DFT results

crystal; symmetry; method; remark; volume [Å³ per atom]; experiment
LaScO₃; P6̄m2, No. 187; MACE-MPA-0+D3(BJ) (machine-learned potential); -; 19; LaScO3 (Pnma): volume = 13.31 Å³/atom (diffraction)
Mn₈Si; I4/mmm, No. 139; hybrid DFT (HSE06); -; 10; -
La₂ZnRhO₆; P2₁/c, No. 14; DFT (PBEsol); -; 12; volume = 12.50 Å³/atom (diffraction)
PdRhAg; P2/m, No. 10; MACE-MPA-0 (machine-learned potential); -; 16; -
C40 NbSi2; P6222; DFT (r2SCAN); -; 15; volume = 14.60 Å³/atom (diffraction)
SrPdAuAsBi; P4/nmm, No. 129; HSEsol; -; 23; -
SrPt₂In₂; C2/m, No. 12; r2SCAN+SOC; -; 24; -
Fe₂PtB₂; P4/mbm, No. 127; DFT (PBEsol); -; 10; -
Ni₃AuC; R3̄m, No. 166; DFT (r2SCAN); doubtful; 11; -
Rb₂LiSb; Cmcm, No. 63; DFT (r2SCAN); -; 40; -
NbCrB₈; C2/m, No. 12; DFT (PBEsol); -; 8; -
Sr₃CaAu₂P₂; Cm, No. 8; PET-OMat-S (machine-learned potential); -; 31; -
Sc₂SnO₂; I4/mmm, No. 139; MACE-MPA-0 (machine-learned potential); -; 17; -
LaAu₂ZnGa; F222, No. 22; r2SCAN+SOC; -; 21; -
IrCo4Pt; P-3m1; PET-OMat-S (machine-learned potential); -; 13; -
RuRh2Pt6; C2/m; DFT (r2SCAN); -; 15; -
RbSc₅Se₈; C2/m, No. 12; PET-OMat-S (machine-learned potential); -; 26; -
MnNiP; P4/nmm, No. 129; r2SCAN+rVV10; -; 12; -
Ba₃Mg₂In₇; R3̄m, No. 166; PET-OMat-S (machine-learned potential); -; 30; -
RbAlO2; I-42d; DFT (r2SCAN); -; 15; RbAlO2 (Fd-3m): volume = 15.47 Å³/atom (diffraction)
Co2Ge3O8; C2/m; DFT (r2SCAN); -; 10; -
Li₂WPd₉; P4/mmm, No. 123; MACE-MPA-0 (machine-learned potential); -; 15; -
YCo₂Zn; R3m, No. 160; DFT (PBEsol); -; 16; -
hexagonal perovskite Ba₅Ta₄O₁₅; -; MACE-MPA-0 (machine-learned potential); -; 15; volume = 14.29 Å³/atom (298 K, diffraction)
SbP; R3m, No. 160; PET-OMat-S+D3(BJ) (machine-learned potential); -; 22; -
Mg₃Ru; I4/mmm, No. 139; DFT (PBEsol); -; 17; -
Ag₅Cu; P4/mmm, No. 123; DFT (r2SCAN); -; 16; -
V; Pm3̄n, No. 223; DFT (r2SCAN); -; 14; V (Im-3m): volume = 13.88 Å³/atom (diffraction)
WMoS₂Se₂; C2/m, No. 12; r2SCAN+D3(BJ); -; 19; -
FeCo₅; P4/mmm, No. 123; DFT (PBEsol); -; 11; -
CePt₂RhB; P4/mmm, No. 123; SevenNet-0 (machine-learned potential); -; 16; -
CuNiZn₂Ge; P2/m, No. 10; MACE-MPA-0 (machine-learned potential); -; 15; -